Calculated properties

MACE-MPA-0 (machine-learned potential) predicts that Ag<sub>2</sub>AuSbTe<sub>4</sub> in I-42m, tetragonal has a polycrystalline shear modulus in the Voigt-Reuss-Hill approximation of 6.59 GPa, a polycrystalline Young's modulus (Hill) of 18.64 GPa, a c<sub>11</sub> of 41.43 GPa, a c<sub>12</sub> of 33.43 GPa, a c<sub>13</sub> of 33.79 GPa and a c<sub>33</sub> of 40.68 GPa. PBEsol gives BaLi<sub>4</sub>Sb<sub>2</sub> in R-3m, rhombohedral (+6.75% shear strain between [0001] and [11-20]) an optical transition energy (median) of 2.966 eV, a strain energy per atom of 6.219 meV atom⁻¹ and a shearing stress of 1.214 GPa. r2SCAN gives NiTa<sub>2</sub>Se<sub>6</sub> in C2/m, monoclinic a D(E) averaged from about 0.2 eV below to about 0.2 eV above E<sub>F</sub> of 0.164 states/eV per atom. r2SCAN predicts that MoN in P6<sub>3</sub>/mmc, hexagonal (+0.8% uniaxial strain along [1-100]) has a volume of 10 Å³ per atom. When unstrained MoN (P63mc) is measured, the volume is 10.01 Å³/atom (diffraction). PBEsol predicts that Np<sub>2</sub>Te<sub>5</sub> in P4<sub>2</sub>/nmc, tetragonal (+0.5% uniaxial strain along [110]) has a lattice constant a of 5.939 Å, a c lattice constant of 10.96 Å, a crystallographic density D<sub>x</sub> of 9.551 g/cc, an average nearest-neighbor distance ⟨d<sub>NN</sub>⟩ of 2.995 Å, a minimum first-shell distance around Te of 2.899 Å and a distance from tellurium to the furthest atom in its first coordination sphere of 3.367 Å. TPSS predicts that TiFeIr<sub>6</sub> in P-6m2, hexagonal (remark: not the ground state; doubtful: it includes the strain energy of another functional's geometry) has a formation energy of -0.4 eV atom⁻¹. PBEsol gives Ni<sub>10</sub>HgAu in C2/m, monoclinic (+4.5% shear strain between [010] and [100]) a magnetization M of 0.4 μB/atom. HSE06 gives GaBP2 in R3m a calculated lowest direct bandgap of 1.743 eV. HSE06+D3 predicts that monoclinic benzene (C<sub>6</sub>H<sub>6</sub>) in P2<sub>1</sub>/c, monoclinic has a calculated band gap of 5.4 eV. r2SCAN+rVV10 predicts that BaIn<sub>2</sub>O<sub>4</sub> in R-3m, rhombohedral has a formation energy of -2.1 eV atom⁻¹. HSE06 predicts that Sc<sub>2</sub>CuInO<sub>5</sub> in P3m1, trigonal (remark: doubtful: it includes the strain energy of another functional's geometry) has a formation energy of -2.4 eV atom⁻¹. EV93 predicts that Pb<sub>2</sub>HgS<sub>3</sub> in I4/mmm, tetragonal has a D(E) averaged from about 0.2 eV below to about 0.2 eV above E<sub>F</sub> of 0.050 states/eV per atom. MACE-MPA-0 (machine-learned potential) predicts that LaCoGa<sub>5</sub> in P4/mmm, tetragonal (remark: without LO-TO splitting) has a maximum zone-center phonon frequency (no LO-TO splitting) of 217 1/cm. PBEsol predicts that Pb<sub>3</sub>ZnSTe<sub>3</sub> in R3m, rhombohedral (on the lattice of Hg3ZnSTe3) has an average nearest-neighbor distance ⟨d<sub>NN</sub>⟩ of 2.578 Å and an average distance from the Pb site to its 4 nearest neighbors of 2.899 Å. HSE06 gives Pd2Ga in I4/mcm a calculated band gap of 0.0 eV. MGGAC gives TaMnIr<sub>6</sub> in P4/mmm, tetragonal (spins up-up-down) a highest spin moment of any atom of 3.712 μ_B. PET-MAD-S 1.6 (machine-learned potential) predicts that Ti<sub>2</sub>NbN<sub>3</sub> in Immm, orthorhombic (-1% biaxial strain in the (010) plane) has a strain energy per atom of 4.018 meV atom⁻¹ and an average of the two in-plane principal stresses (tension taken as positive) of -6.682 GPa. r2SCAN+rVV10 predicts that K<sub>2</sub>HfBr<sub>5</sub>I in I4mm, tetragonal has an onset energy of strong light absorption (abs. coeff. 10/μm) of 3.370 eV, an optical reflectance for 589 nm light of 12.29 %, a refractive index at a wavelength of 589 nm of 2.080, an optical constant k at λ = 589 nm of 0.000, a refractive index at a wavelength of 193 nm of 2.036 and an optical constant k at λ = 193 nm of 0.551. PBE+U gives K<sub>2</sub>Cr<sub>2</sub>B<sub>2</sub>O<sub>7</sub> in P1, triclinic a highest spin moment of any atom of 3.000 μ_B. r2SCAN gives SnTaO3 in C2 (+1.6% biaxial strain in the (100) plane, other dimensions held) an average nearest-neighbor distance ⟨d<sub>NN</sub>⟩ of 2.046 Å, a minimum first-shell distance around Ta of 1.936 Å and a distance from tantalum to the furthest atom in its first coordination sphere of 2.026 Å. HSE06 gives CrAlF<sub>6</sub> in P4/mmm, tetragonal (P4/mmm order with 33% unlike pairs) a volume of 13 Å³ per atom. PBEsol predicts that ordered FeCo<sub>2</sub>In<sub>0.75</sub>Ga<sub>0.25</sub> in Pm-3m, cubic has a D(E) averaged from about 0.4 eV below to about 0.4 eV above E<sub>F</sub> of 0.600 states/eV per atom, a spin polarization near E<sub>F</sub> of -25.20 % and a highest spin moment of any atom of 2.891 μ_B. PET-OMat-S (machine-learned potential) predicts that Ag<sub>4</sub>Au<sub>5</sub>Cu in P2/m, monoclinic has a volume of 17 Å³ per atom. LDA gives ordered Zn<sub>0.5</sub>Hg<sub>0.5</sub>S<sub>0.25</sub>Se<sub>0.75</sub> in P3m1, trigonal a volume of 24 Å³ per atom.